BLYP predicts that Zr₂VSb [P4/mmm, No. 123] (on the lattice of Zr2NbSb) has a computed energy band gap of 0.00 eV.

GGA-PBEsol predicts that UPt₅Al₂ [I4/mmm, No. 139] has a lowest ω_opt(Γ) (< 0 if imaginary) of 63.49 cm⁻¹.

GGA-PBEsol predicts that lithium metasilicate [Cmc2₁, No. 36] (+2.4% uniaxial strain along [010]) has a cell parameter a of 9.344 Å, a lattice constant b of 5.512 Å, a c of 4.637 Å, a volumetric mass density of 2.502 g cm⁻³, a nearest-neighbor distance averaged over all atoms of 1.730 Å and a shortest O nearest-neighbour distance of 1.607 Å. Experiment gives Li2SiO3 (Cmc21) a = 9.394, b = 5.404, c = 4.649 Å (298 K, diffraction, on the paper's own axes). Experiment gives unstrained Li2SiO3 (Cmc21) a density of 2.52 g/cm³ (298 K).

r²SCAN gives Tl₂RhCl₂Br₄ [C2/m, No. 12] a density of electronic states g(E) within roughly 0.2 eV on either side of the Fermi level of 0.798 states/eV per atom.

PET-OMat-S (machine-learned potential) gives FeCoNi₄Zn₂C₂ [I4/mmm, No. 139] a lowest ω_opt(Γ) (< 0 if imaginary) of 83.17 cm⁻¹.

r²SCAN+rVV10 gives ordered Hf₀.₆Ti₀.₄Se₁.₄Te₀.₆ [P3m1, No. 156] a mean atomic volume of 25.7 Å^3/atom.

GGA-PBEsol gives cesium silver bismuth bromide [Fm-3m, No. 225] (at 1.5 GPa) an average electron effective mass of 0.27 mₑ.

r²SCAN predicts that GaB₂As₃ [P6₃mc, No. 186] (-0.5% biaxial strain in the (0001) plane) has a mean atomic volume of 16.4 Å^3/atom.

MACE-MPA-0 (machine-learned potential) predicts that Hf₂Zr₄CoSn₂ [Amm2, No. 38] (remark: without LO-TO splitting) has a top zone-centre optical mode of 175 cm⁻¹.

Stillinger-Weber (force field) predicts that CdZn₆Te₇ [R3m, No. 160] has a lowest ω_opt(Γ) (< 0 if imaginary) of 22.71 cm⁻¹.

SOGGA11 predicts that ordered Zr₁.₅Ti₀.₅CIn [P3m1, No. 156] has a density of electronic states g(E) within roughly 0.2 eV on either side of the Fermi level of 0.295 states/eV per atom.

BEEF-vdW predicts that MnRu5Ga4 [P4/mmm] has a mean atomic volume of 13.9 Å^3/atom.

r²SCAN gives TiNbRu₂Co₂ [Imm2, No. 44] a cell parameter a of 4.773 Å, a lattice constant b of 4.979 Å, a c of 6.922 Å, a volumetric mass density of 9.302 g cm⁻³ and a nearest-neighbor distance averaged over all atoms of 2.535 Å.

M05-2X predicts that β-gallium(III) selenide [Cc, No. 9] has a computed minimum direct band gap of 4.691 eV. In the lab, Ga2Se3 (Cc) shows a band gap of 1.98 eV (β, 300 K, electrical).

HSE gives NbCu2 [Immm] a mean atomic volume of 13.9 Å^3/atom.

r²SCAN gives ordered Ga₀.₈Al₀.₂P₀.₄As₀.₆ [Imm2, No. 44] an energy at which optical absorption first reaches 10 per micrometre of 2.540 eV, a reflectance R at λ = 589 nm of 33.06 %, a refractive index at a wavelength of 589 nm of 3.701 and an optical extinction coefficient at a wavelength of 193 nm of 2.880.

GGA-PBEsol gives YGa [Cmcm, No. 63] a bulk modulus K of 73 GPa.

HSE predicts that Pb2TiO4 [I4/mmm] (at 3 GPa) has a computed energy band gap of 2.42 eV.

r²SCAN gives CaZn [Pm-3m] a mean atomic volume of 24.4 Å^3/atom.

SCAN gives Sb₂TeO₆ [Aea2, No. 41] an average electron effective mass of 0.50 mₑ.

HSE gives trirutile Ta₂VO₆ (remark: not the ground state) a maximum spin magnetic moment on a single atom of 2.541 μ_B.

MACE-MPA-0 (machine-learned potential) gives Nb₄Mo₂Co₇ [R3m, No. 160] a bulk modulus K of 208 GPa.

PET-OMat-S (machine-learned potential) gives Cs₂CaZn₂Te₄ [C2/m, No. 12] a lowest ω_opt(Γ) (< 0 if imaginary) of 38.86 cm⁻¹.

DFT-LDA predicts that half-Heusler TiNiGe (+0.8% uniaxial strain along [111]) has an average electron effective mass of 0.88 mₑ.